Formula	Symmetry	Case	lab value	Method	Remark	Highest phonon wavenumber at q = 0 (without LO–TO splitting) [cm-1]
Mg2Pt4Zn2B	I4/mmm	-	-	PBEsol	without LO-TO splitting	682
B2 MnRh	-	(110) in-plane biaxial strain of +2.4%	-	HSEsol	without LO-TO splitting	234
Ta2TiSi2C5	P3m1	(11-20) in-plane biaxial strain of -1.5%	-	PET-OMAD-S (machine-learned potential)	without LO-TO splitting	813
AgBiOSe	P4/nmm	+3% biaxial strain in the (110) plane	-	HSE06	without LO-TO splitting	410
NaBiHf2O6	Imm2	+2% [001] uniaxial strain	-	PBEsol	without LO-TO splitting	781
Cs2KBr3	P-3m1	-	-	r2SCAN	without LO-TO splitting	126
SrBi2O4	C2/m	-1.5% biaxial strain in the (100) plane	-	r²SCAN+D3(BJ)	without LO-TO splitting	675
ordered In0.75Al0.25As0.5Sb0.5	Cmm2	+1% [010] uniaxial strain	-	BEEF-vdW	doubtful: differences from other cells or methods may come from unequal k-meshes, smearings or other settings; without LO-TO splitting	288
rocksalt NaBr	-	-	NaBr (Fm-3m): highest zone-centre phonon 135 cm⁻¹ (film, far-infrared transmission)	PET-OMAD-S (machine-learned potential)	without LO-TO splitting	135
ZrOSe	P4/nmm	-	-	PBEsol	without LO-TO splitting	527
W2NiAl3	R-3m	-3% [0001] uniaxial strain	-	CHGNet 0.3.0 (machine-learned potential)	without LO-TO splitting	529
ordered Zn0.25Hg0.75Te	R3m	lattice parameters set to ZnCd3Te4 values	-	r2SCAN	without LO-TO splitting	177
CuPt4	I4/m	-0.8% biaxial strain in the (001) plane	-	HSE06	without LO-TO splitting	189
MgSc2GeO6	P-3m1	(0001) in-plane biaxial strain of -0.8%	-	rigid-ion Morse (force field)	without LO-TO splitting	930
B2NP	P-4m2	-1% biaxial strain in the (001) plane	-	PBEsol	without LO-TO splitting	921
WSi5C6	C222	-	-	r2SCAN	without LO-TO splitting	832
ScRuNiIn	F-43m	-	-	HSE06	without LO-TO splitting	245
ScAg5Si	P4/mmm	-	-	MACE-MPA-0 (machine-learned potential)	without LO-TO splitting	223
ordered Sr2BO3Br0.5Cl0.5	P3m1	-	-	r²SCAN+D3(BJ)-ATM	without LO-TO splitting	1259
Sc2RhZn	P4/mmm	-	-	PET-MAD-S 1.6 (machine-learned potential)	without LO-TO splitting	270
K2LiScI2Br4	I4/m	(110) in-plane biaxial strain of -1.5%	-	r2SCAN	without LO-TO splitting	267
ordered Sn0.5Ge0.125Si0.375	R3m	-	-	PET-OMat-S (machine-learned potential)	without LO-TO splitting	434
Nb2IrZn	P4/mmm	-	-	SevenNet-0 (machine-learned potential)	doubtful: it relaxed to a cell whose proportions differ from the given one's by over 8%; without LO-TO splitting	130
CaAl3	Fm-3m	-	-	PET-OMAD-S (machine-learned potential)	without LO-TO splitting	280